First-principles data

SnO2 in P6222 by HSE06@PBE → computed smallest direct gap 3.757 eV; vs lab value: SnO2 (tetragonal, P42/mnm): band gap 3.6 eV
SSeW in P-3m1, trigonal, uniaxially strained by +2% along [11-20], zero transverse strain by DFT (LDA) → computed smallest direct gap 1.578 eV; vs lab value: SSeW (alloy, P63/mmc): optical gap 1.77 eV (1 layer, micro-photoluminescence peak)
β-InSe by rev-vdW-DF2 → computed smallest direct gap 0.194 eV; vs lab value: band gap 1.34 eV (single crystal, 17 K, optical absorption edge)
SnSiO4 in Pmn21 by GW (G0W0 from PBE) → computed smallest direct gap 3.991 eV